Calculated properties

Experimentally, SrWO4 (I41/a) has a highest zone-centre phonon of 921 cm⁻¹ (room-temperature Raman scattering). We ran GGA-PBE on scheelite-type SrWO4 (remark: without LO-TO splitting) and found that its highest-frequency Γ mode without LO–TO splitting is 900 1/cm. We ran GGA-PBEsol on B3SbP4 (space group P-4m2) and found that its volumetric mass density is 3.921 g/cm³, its average nearest-neighbor distance is 2.068 angstrom, its lattice parameter along the a axis is 3.137 angstrom, its c-axis lattice parameter is 11.97 angstrom and its Sb-site bond length averaged over the 4 nearest neighbours is 3.003 angstrom. We ran DFT-LDA on Mo2SSe3 (space group P-3m1) (P-3m1 order with 20% unlike pairs) (remark: doubtful: it includes the strain energy of another functional's geometry) and found that its configurational energy (P-6m2 ordering taken as zero) is -0.864 meV atom⁻¹. When ScAlO3 (space group R3m) is calculated with DFT-LDA, the harmonic mean of the directional hole effective masses is 0.883 m0. When YInAl2N4 (space group P2/m) is calculated with PET-OMAD-S (machine-learned potential), the lowest ω_opt(Γ) (< 0 if imaginary) is 116.8 1/cm. We ran GGA-PBEsol on Cs2SBr3I3 (space group R3m) and found that its harmonic mean of the directional hole effective masses is 0.901 m0. When SiCO4 (space group P4/nbm) is calculated with GGA-PBE (remark: without LO-TO splitting), the highest-frequency Γ mode without LO–TO splitting is 1063 1/cm. When PbC (space group R-3m) is calculated with DFT-LDA, the lattice parameter along the a axis is 3.536 angstrom, the c-axis lattice parameter is 22.44 angstrom, the volumetric mass density is 8.988 g/cm³, the average nearest-neighbor distance is 1.879 angstrom and the smallest separation between any lead atom and another atom is 2.454 angstrom.